{"compound": "trigonal KLuSe2", "space_group": "P-3m1, #164", "method": "PBEsol+SOC", "theoretical band gap [eV]": 1.74}
{"compound": "trigonal S2Se4Ti3", "space_group": "P-3m1, #164", "method": "DFT-LDA", "bulk modulus [GPa]": 53}
{"compound": "tetragonal NOSrY", "space_group": "P4/mmm, #123", "method": "r²SCAN", "formation energy [eV per atom]": -2.36}
{"compound": "tetragonal AlBaSnZn2", "space_group": "I4mm, #107", "method": "SevenNet-0 (machine-learned potential)", "remark": "doubtful: it relaxed to a cell whose proportions differ from the given one's by over 8%", "bulk modulus [GPa]": 38}
{"compound": "PtTe5", "space_group": "Cmmm", "system": "at 3 GPa", "method": "r2SCAN+rVV10", "lattice constant a [Å]": 3.963, "lattice constant b [Å]": 14.16, "lattice constant c [Å]": 5.924, "density [g/cm³]": 8.322, "mean distance to the nearest neighbour [Å]": 2.830, "shortest distance from Te to its first shell of neighbours [Å]": 2.676}
{"compound": "Sr2ZnO2Br2", "space_group": "C2/m", "system": "+1% biaxial strain in the (100) plane", "method": "r²SCAN", "static dielectric constant": 11.3}
{"compound": "2H-tantalum disulphide", "system": "+3% uniaxial strain parallel to [11-20]", "method": "rVV10", "density of states within about 0.2 eV of the Fermi level [states/eV per atom]": 0.840, "energy relative to the unstrained cell [meV/atom]": 8.331, "uniaxial stress, positive in tension [GPa]": 4.426}
{"compound": "trigonal BCdPt2", "space_group": "P-3m1, #164", "method": "GGA-PBEsol", "formation energy [eV per atom]": -0.18}
{"compound": "Y6InBiO2", "space_group": "Fm-3m", "method": "GGA-PBEsol", "formation energy [eV per atom]": -1.49}
{"compound": "tetragonal B4Ga3P7", "space_group": "I-4m2, #119", "system": "under 1.5 GPa pressure", "method": "HSE", "lattice constant a [Å]": 3.424, "lattice constant c [Å]": 35.41, "density [g/cm³]": 3.754, "mean distance to the nearest neighbour [Å]": 2.079, "shortest distance from P to its first shell of neighbours [Å]": 2.022, "longest distance from P to its first shell of neighbours [Å]": 2.282}
{"compound": "hexagonal Ag2Rb2SeTe", "space_group": "P-6m2, #187", "method": "r2SCAN+SOC", "formation energy [eV per atom]": -0.78}
{"compound": "trigonal CV2", "space_group": "P-3m1, #164", "method": "AM05", "lowest optical phonon at the zone centre (negative if imaginary) [cm⁻¹]": 225.4}
{"compound": "CHf2S MAX phase", "method": "GGA-PBEsol", "formation energy [eV per atom]": -1.45}
{"compound": "rhombohedral nickel metasilicate (NiSiO3)", "space_group": "R3c, #161", "method": "r²SCAN", "magnetic moment [μB per atom]": 0.40}
{"compound": "hexagonal AgAl2Cu", "space_group": "P6_3mc, #186", "method": "HSE", "volume [Å³ per atom]": 15.6}
{"compound": "tetragonal Ba4CaS5", "space_group": "I4/mmm, #139", "method": "PET-OMat-S+D3(BJ) (machine-learned potential)", "shear modulus (Hill average) [GPa]": 26.36, "Young's modulus (Hill average) [GPa]": 66.37, "elastic constant C11 [GPa]": 78.88, "elastic constant C12 [GPa]": 42.57, "elastic constant C13 [GPa]": 15.88, "elastic constant C33 [GPa]": 106.1}
{"compound": "orthorhombic Br5Cs2ISn2", "space_group": "Amm2, #38", "method": "EV93", "electron effective mass [electron masses]": 0.21}
{"compound": "hexagonal Al3MnTiZr2", "space_group": "P6mm, #183", "method": "GGA-PBEsol", "density of states within about 0.4 eV of the Fermi level [states/eV per atom]": 0.769, "spin polarisation near the Fermi level [%]": 13.02, "shear modulus (Hill average) [GPa]": 75.08, "Young's modulus (Hill average) [GPa]": 181.4, "elastic constant C11 [GPa]": 194.8, "elastic constant C12 [GPa]": 49.74}
{"compound": "tetragonal Ca4FeN2NiPt2", "space_group": "I4/mmm, #139", "system": "under biaxial strain of +0.8% in the (001) plane", "method": "GGA-PBEsol", "remark": "without LO-TO splitting", "highest zone-center phonon [cm⁻¹]": 882}
{"compound": "orthorhombic Mg2ORaS2", "space_group": "Immm, #71", "method": "r²SCAN", "remark": "without LO-TO splitting", "highest zone-center phonon [cm⁻¹]": 693}
{"compound": "tetragonal C2Hf2NNb", "space_group": "I4mm, #107", "method": "r²SCAN", "theoretical band gap [eV]": 0.00}
{"compound": "Pb3STeSe", "space_group": "Cmcm", "method": "GGA-PBEsol", "highest zone-centre vibration of the computed cell [cm⁻¹]": 176.9}
{"compound": "trigonal SeTe7Zn8", "space_group": "P3m1, #156", "method": "HSE", "formation energy [eV per atom]": -0.64}
{"compound": "rhombohedral Mg3NbO8Sb", "space_group": "R3m, #160", "method": "OFR2", "electron effective mass [electron masses]": 0.37}
{"compound": "monoclinic MgPbS4SnZn", "space_group": "P2/m, #10", "system": "+1.2% uniaxial strain parallel to [010]", "method": "r²SCAN", "remark": "doubtful: the gap is so narrow that the bands may be crossed or inverted", "theoretical smallest direct gap [eV]": 0.382}
{"compound": "rock-salt lead monotelluride", "method": "r²SCAN", "remark": "without LO-TO splitting", "highest zone-center phonon [cm⁻¹]": 20, "experimental value": "highest zone-centre phonon 31.7 cm⁻¹ (a transverse optical mode, at 300 K)"}
{"compound": "rhombohedral HgMg2O5Zn2", "space_group": "R3m, #160", "system": "under 12 GPa pressure", "method": "HSEsol", "theoretical band gap [eV]": 1.15}
{"compound": "tetragonal AlBN2", "space_group": "P-4m2, #115", "method": "DFT-LDA", "theoretical smallest direct gap [eV]": 3.020}
{"compound": "beta-platinic oxide", "system": "-1.5% uniaxial strain parallel to [001]", "method": "SG4", "energy relative to the unstrained cell [meV/atom]": 2.749, "uniaxial stress, positive in tension [GPa]": -5.274}
{"compound": "MgPd2Al", "space_group": "Fm-3m", "method": "GGA-PBEsol", "bulk modulus [GPa]": 139}
{"compound": "hexagonal InIr5", "space_group": "P-62m, #189", "system": "cell parameters taken from Pt5In", "method": "OFR2", "density of states within about 0.2 eV of the Fermi level [states/eV per atom]": 0.954}
{"compound": "Cs2MgGeTe4", "space_group": "I-42m", "method": "r²SCAN", "remark": "without LO-TO splitting", "highest zone-center phonon [cm⁻¹]": 262}